- CaY2S4 (Pnma): DD-RSH-CAM with spin-orbit coupling calculated DD-RSH-CAM minimum direct gap minus fundamental gap 0.00 eV
- YCoGe (Pnma): r²SCAN+rVV10 shear modulus G 68 GPa, Young modulus 165 GPa
- Li2Ba4Cd3P6(130) (Cmcm): r2SCAN (remark: perhaps lowered by a distortion) surface energy σ 0.63 J m-2
- La2Ni2In (P4/mbm): r2SCAN K_0 67 GPa
- La2Pt3Ge (Pmm2): r²SCAN+rVV10 shear modulus G 20 GPa, Young modulus 58 GPa
- Rh3InSnSe2 (R-3m): r²SCAN+rVV10 K_0 117 GPa
- Fe2Rh5Si (Pbam): r2SCAN average vacancy-set energy 1.81 eV
- Ba2AlCr2F11 (P3_2): r²SCAN+U shear modulus G 23 GPa, Young modulus 60 GPa
- Ba3Ta4O12 (Im-3m): r2SCAN volume per atom 13.9 Å³ per atom
- CrSnSbO6 (P4_2nm): HSE06 calculated smallest valence-to-conduction band separation at the same k-point 3.84 eV, mass density 6.43 g/cm^3, formation energy with respect to competing phases -4 meV per atom
- ZnAlAsS (R3m): r2SCAN K_0 74 GPa
- PuAl2Ge (P4/mmm): r2SCAN volume per atom 19.0 Å³ per atom
- Ge2TeSe (Pm): HSE06 calculated smallest valence-to-conduction band separation at the same k-point 0.22 eV, calculated band-gap energy (incl. SOC) 0.10 eV
- ZrP2O7 (Pa-3): HSE06 calculated band-gap energy 6.50 eV
- Mg2Cd3Se5 (I-4m2), neutral Se vacancy, Se-rich: HSE06 energy of formation 3.14 eV
- NaAg8Al4 (I4/mmm): r²SCAN+rVV10 mass density 7.32 g/cm^3, formation energy with respect to competing phases -5 meV per atom, atomization energy per atom 3.26 eV/atom, Fermi-level density of states 0.21 per eV per atom
- Pb15Tm8SnSb8O48 (P1): r²SCANh (remark: with spin-orbit coupling) formation energy with respect to competing phases 46 meV per atom
- tetraphosphorus tetrasulfide (P4S4) (P2_1/c), (100) facet: r²SCAN+rVV10 surface energy σ 0.16 J m-2
- monoclinic hafnium oxide (P2_1/c): r2SCAN STH level depth 1.34 eV, hole self-trapping energy 0.402 eV
- BaPd5Sn3(001) (Cmcm): the study of adsorption in HSE06+D4 (starting from r²SCAN's structures) hydrogen adsorption energy E_ads at the HSE06-D4 level -0.63 eV, HSE06-D4 adsorption energy of CO -1.53 eV, hydrogen adsorption energy minus CO adsorption energy from HSE06 with the D4 dispersion correction 0.90 eV
- K2ZnTe2 (Ibam): HSE06+D3 calculated smallest valence-to-conduction band separation at the same k-point 3.07 eV, calculated band-gap energy (incl. SOC) 2.60 eV, mass density 4.00 g/cm^3, formation energy with respect to competing phases -43 meV per atom; vs measured: band gap = 3.0 eV (powder, optical)
- antifluorite potassium oxide (Fm-3m): r²SCAN+rVV10 formation energy from the elements -1.22 eV/atom; vs measured: formation enthalpy = -361.5 kJ/mol (298 K)
- hcp hafnium(10-10) (P6_3/mmc): r2SCAN WF 3.88 eV; vs measured: Hf (hcp, P63/mmc): work function = 3.9 eV (photoemission)
- ZrRh3B(100) (Pm-3m): r²SCAN+rVV10 WF 3.74 eV